PBE run on Li3Au (Fm-3m) finished: lowest optical phonon at the zone centre (negative if imaginary) = 162.8 cm⁻¹
PBE run on CNNbTa (R3m) finished: density = 11.19 g/cm³, mean distance to the nearest neighbour = 2.196 Å, lattice constant a = 3.152 Å, lattice constant c = 15.52 Å, mean distance from the Ta site to its 6 nearest neighbours = 2.216 Å
PET-OMat-S+D3(BJ) (machine-learned potential) run on SSeZn₂ (P3m1), at a pressure of 2 GPa (remark: without LO-TO splitting) finished: highest zone-center phonon = 344 cm⁻¹
PET-OMat-S (machine-learned potential) run on Hf4TiB5 (Immm) finished: shear modulus (Hill average) = 67.57 GPa, Young's modulus (Hill average) = 178.6 GPa, Poisson's ratio (Hill average) = 0.322, longitudinal speed of sound in a polycrystal = 5.088 km/s, transverse speed of sound in a polycrystal = 2.608 km/s, elastic Debye temperature = 364.0 K
HSE06@PBE run on Ge₃N₄ (P31c) finished: theoretical smallest direct gap = 3.437 eV
GFN1-xTB (tight binding) run on GeSi (P6̄m2) finished: lowest optical phonon at the zone centre (negative if imaginary) = 62.50 cm⁻¹
PBEsol run on cubic H₂Tb, (111)-plane biaxial strain: -2.25% (remark: not the ground state) finished: volume = 11.2 Å³ per atom; vs measured: unstrained H2Tb (Fm-3m): volume 12.03 Å³/atom (diffraction)
HSE06 run on HgPbTe₂ (R3̄m), at a pressure of 1 GPa finished: theoretical band gap = 0.00 eV
PBEsol run on rock-salt InN (Fm-3m) finished: formation energy = 0.14 eV per atom; vs measured: InN (P63mc): formation enthalpy -17 kJ/mol
PET-OMat-S (machine-learned potential) run on MoNiSi (F4̄3m) finished: volume = 14.5 Å³ per atom
PBE+D3(BJ) run on Al₂SSe (P3m1) finished: shear modulus (Hill average) = 19.78 GPa, Young's modulus (Hill average) = 49.32 GPa, elastic constant C11 = 101.6 GPa, elastic constant C12 = 27.56 GPa, elastic constant C13 = 10.05 GPa
PBEsol run on Br₃Cl₃Cs₂Cu₂ (Cm), +0.8% uniaxial deformation along [010] finished: largest spin moment on one atom = 0.459 μB
PBE run on GaIn₅Sb₆ (Cm) finished: volume = 35.4 Å³ per atom
PBEsol run on Bi₂PbSe₄, nanosheet, uniaxially strained in-plane by +3%, normal to a shortest lattice vector, remaining dimensions unchanged finished: electron effective mass = 0.11 electron masses
LDA run on As₃Ga₃In₂Sb₂ (R3m) finished: theoretical band gap = 0.00 eV
optB88-vdW run on ReSSe (P63mc) finished: volume = 19.2 Å³ per atom
PBEsol run on GaGePd₄ (P6̄m2) finished: formation energy = -0.53 eV per atom
r2SCAN run on Al₃Ni₄Pt (Im3̄m) finished: volume = 12.1 Å³ per atom
PBE run on NbTa (Pm3̄m) finished: formation energy = 0.00 eV per atom
PBEsol run on Hf₄Zn₃ (P6/mmm) finished: density of states within about 0.2 eV of the Fermi level = 0.919 states/eV per atom
PBE run on As₃Ga₂In₄Sb₃ (P4̄m2), +1% uniaxial deformation along [110] finished: lattice constant a = 4.446 Å, lattice constant c = 18.82 Å, density = 5.306 g/cm³, mean distance to the nearest neighbour = 2.673 Å, shortest distance from Sb to its first shell of neighbours = 2.693 Å, longest distance from Sb to its first shell of neighbours = 2.830 Å
LDA run on Ag₂CuSn (Pmm2), (001)-plane biaxial strain: +2%, cell clamped out of plane (remark: doubtful: the k-mesh, or the interpolation on it, may be too coarse) finished: density of states within about 0.2 eV of the Fermi level = 0.278 states/eV per atom
EAM (force field) run on CoCuNi (P3m1), (101̄0)-plane biaxial strain: -1.5% finished: energy relative to the unstrained cell = 4.764 meV/atom, mean in-plane stress, positive in tension = -4.613 GPa
PBEsol run on BaO₆PbZr₂ (I4mm), under uniaxial strain of +1% in the [100] direction, other dimensions fixed finished: energy relative to the unstrained cell = 0.975 meV/atom, uniaxial stress, positive in tension = 2.522 GPa
PBE run on CrCuKN₂ (P4̄m2) finished: density = 3.905 g/cm³, mean distance to the nearest neighbour = 2.158 Å, lattice constant a = 3.548 Å, lattice constant c = 6.169 Å, mean distance from the Cr site to its 4 nearest neighbours = 1.997 Å
PBE run on Al₈ErNi₄ (I4/mmm) finished: lattice constant a = 8.570 Å, lattice constant c = 5.083 Å
MACE-MPA-0+D3(BJ) (machine-learned potential) run on Hg₄MgTe₅ (Imm2) finished: lowest optical phonon at the zone centre (negative if imaginary) = 20.10 cm⁻¹
PBE run on C₂FeLiO₆ (R32), +0.75% uniaxial deformation along [0001] finished: lattice constant a = 4.630 Å, lattice constant c = 16.36 Å, density = 2.998 g/cm³, mean distance to the nearest neighbour = 1.470 Å, shortest distance from C to its first shell of neighbours = 1.296 Å, longest distance from C to its first shell of neighbours = 1.296 Å
PBEsol run on LiHg2Al2 (P4/nmm) finished: volume = 21.0 Å³ per atom
rVV10 run on IrO₂, nanosheet finished: work function = 6.38 eV
PBE run on C₄NbSi₂Ti (P3m1), (0001)-plane biaxial strain: -2.4%, cell clamped out of plane finished: density of states within about 0.2 eV of the Fermi level = 0.310 states/eV per atom
WC run on In (Im-3m) finished: density of states within about 0.2 eV of the Fermi level = 0.469 states/eV per atom, mean Fermi velocity = 14.89 10⁵ m/s, elastic constant C11 = 41.88 GPa, elastic constant C12 = 43.46 GPa, elastic constant C44 = 9.38 GPa